[r2SCAN meta-GGA] cadmium zinc selenide CdZn3Se4 (P3m1): theoretical smallest valence-to-conduction band gap at the same k-point = 1.388 eV [measured: CdZn3Se4 (alloy, F-43m): band gap = 2.46 eV (film, 15 K, photoluminescence)]
[GW (G0W0@HSE06)] S1 Se3 Sr4 (P4/mmm): theoretical smallest valence-to-conduction band gap at the same k-point = 4.089 eV
[GLLB-SC] cesium potassium lead fluoride CsKPbF6 (P3m1), (0001) plane strained biaxially by -1%: theoretical smallest valence-to-conduction band gap at the same k-point = 6.526 eV
[DSH] B1 lead monotelluride: theoretical smallest valence-to-conduction band gap at the same k-point = 0.989 eV [measured: smallest direct gap = 0.32 eV (rocksalt, 300 K, direct)]
[r2SCAN+D3(BJ)] Ga2 In2 Se3 Te1 (Cm), (100) plane strained biaxially by -1%: theoretical smallest valence-to-conduction band gap at the same k-point = 1.082 eV
[mTASK] GaAl2P2Sb (I-4m2), -2.4% uniaxial strain along [001]: theoretical smallest valence-to-conduction band gap at the same k-point = 1.821 eV
[DFT (PBEsol)] InNbO4 (P2/c), at 2 GPa: theoretical smallest valence-to-conduction band gap at the same k-point = 3.432 eV
[HSE12s+SOC] Cu2 In2 S1 Se4 Zn1 (Cm): theoretical smallest valence-to-conduction band gap at the same k-point = 1.224 eV
[HSE06+D3(BJ)] Pt2 S8 Se2 Sn3 (P3m1), uniaxial [11-20] strain of -1%: theoretical smallest valence-to-conduction band gap at the same k-point = 2.156 eV, E(ε) − E(0) = 0.952 meV/atom, σ (uniaxial, tension positive) = -1.504 GPa
[DD-RSH-CAM] B1 Cl2 K1 O3 Zn2 (R32): theoretical smallest valence-to-conduction band gap at the same k-point = 8.716 eV
[SCAN] hafnium(IV) silicate (I41/amd), applied [110]–[001] shear of +3%: theoretical smallest valence-to-conduction band gap at the same k-point = 6.293 eV
[HSE06 hybrid DFT] indium aluminum antimonide In7AlSb8 (R3m): theoretical smallest valence-to-conduction band gap at the same k-point = 0.480 eV
[r2SCAN meta-GGA] lanthanum zinc oxide La2ZnO4 (I4/mmm): theoretical smallest valence-to-conduction band gap at the same k-point = 1.947 eV
[HSE06 hybrid DFT] pyrite-type magnesium dioxide, (001) plane strained biaxially by -3%: theoretical smallest valence-to-conduction band gap at the same k-point = 6.774 eV, E(ε) − E(0) = 17.01 meV/atom, mean in-plane stress (negative in compression) = -10.14 GPa [measured: MgO2 (Pa-3): optical gap = 4.41 eV (nanostructure, UV-Vis absorption)]
[r2SCAN meta-GGA] cesium rubidium lithium iodide CsRbLi2I4 (Imm2), (100) plane strained biaxially by +1%: theoretical smallest valence-to-conduction band gap at the same k-point = 4.371 eV
[BEEF-vdW] ZnCdGa4O8 (C2/m), +1.2% shear strain between [001] and [010]: theoretical smallest valence-to-conduction band gap at the same k-point = 1.135 eV
[DD-r2SCANH+SOC] potassium yttrium fluoride KY2F7 (Cmmm): theoretical smallest valence-to-conduction band gap at the same k-point = 12.21 eV
[HSE06 hybrid DFT] Pb5CdS5Se (P3m1), +1% uniaxial strain along [0001]: theoretical smallest valence-to-conduction band gap at the same k-point = 1.013 eV, E(ε) − E(0) = 0.463 meV/atom, σ (uniaxial, tension positive) = 0.576 GPa
[GW (G0W0@HSE06)] scandium indium gallium nitride Sc3In2GaN6 (P3m1): theoretical smallest valence-to-conduction band gap at the same k-point = 2.493 eV
[GW (G0W0@HSE06)] NaAg3SnSe4 (P-43m): theoretical smallest valence-to-conduction band gap at the same k-point = 1.687 eV
[DFT-LDA] Br1 F4 I3 Pb4 (I4mm): theoretical smallest valence-to-conduction band gap at the same k-point = 1.721 eV
[r2SCAN-L] Br4 C6 O6 Ru2 (C2/m): theoretical smallest valence-to-conduction band gap at the same k-point = 2.397 eV
[r2SCAN meta-GGA] SrYAuS3 (Cmcm): theoretical smallest valence-to-conduction band gap at the same k-point = 2.018 eV
[HSEsol] yttrium vanadate (I41/amd): theoretical smallest valence-to-conduction band gap at the same k-point = 4.376 eV [measured: band gap = 3.5 eV (host of activated phosphor)]